DFT results

zinc-blende beryllium telluride; PBE+D3 (remark: of the electrons alone, at long wavelengths); real part of the refractive index 2.74; birefringence 0.000 [expt.: refractive index = 2.65 (at 589 nm)]
ErVO4 in I41/amd; PBE+U; cell length a 7.133 Å; length of lattice vector c 6.282 Å [expt.: a = 7.06, c = 6.24 Å (ZrSiO4 type)]
uranium disilicide in #141; LDA; E_f -0.27 eV atom⁻¹ [expt.: formation enthalpy = -128.1 kJ/mol (tellurium reaction calorimetry)]
alpha-calcium tetraborate; LDA; computed smallest valence-to-conduction band separation at the same k-point 5.77 eV
CuNb3O8 in #14; r2SCAN; atomic volume 11.6 A^3/atom [expt.: volume = 11.67 Å³/atom (diffraction)]
tellurium tetrachloride in #15; optB86b-vdW; computed smallest valence-to-conduction band separation at the same k-point 2.96 eV
RbPSe6 in #29; vdW-DF-cx; cell length a 11.782 Å; b lattice parameter 6.761 Å; length of lattice vector c 11.175 Å [expt.: a = 11.776, b = 6.858, c = 11.46 Å (293 K, diffraction, on the paper's own axes)]
KI in Fm-3m; r2SCAN; shear modulus (isotropic average) 6.64 GPa; Young's modulus (isotropic average) 16.9 GPa; isotropic Poisson's ratio 0.273; C11 30.4 GPa; C12 3.4 GPa; C13 3.4 GPa [expt.: shear modulus = 6 GPa, Young's modulus = 14 GPa, Poisson's ratio = 0.29 (polycrystal, 298 K), C11 = 26.7 GPa (single crystal, 293 K, ultrasonic), C12 = 4.5 GPa (ultrasonic pulse technique)]
pyrite-type silicon diphosphide, on the r2SCAN structure; GLLB-SC; computed band gap Eg 0.00 eV [expt.: SiP2 (phase not stated): band gap = 2.0 eV]
CdI2-type cobalt bromide; vdW-DF2; B0 22 GPa [expt.: bulk modulus = 24.9 GPa]
double perovskite barium nickel tungstate; HSE06; atomic volume 13.1 A^3/atom [expt.: volume = 13.11 Å³/atom (diffraction)]
Be2C in Fm-3m; BLYP; E_f -0.33 eV atom⁻¹ [expt.: formation enthalpy = -116.9 kJ/mol (298 K)]
praseodymium scandate in #62; r²SCAN+rVV10; cell length a 5.795 Å; b lattice parameter 8.029 Å; length of lattice vector c 5.605 Å [expt.: a = 5.78, b = 8.024, c = 5.607 Å (orthorhombic perovskite, Pnma setting, powder X-ray diffraction, on the paper's own axes)]
ferroelectric sodium nitrite; PBE0 (remark: the highest of several in any direction); ωLO(Γ) 1476 cm⁻¹
Co2Al5 in P63/mmc; OFR2; spin moment of cobalt 0.00 μ_B
Au2HfAl in #225; r2SCAN; cohesive energy per atom 4.73 eV atom⁻¹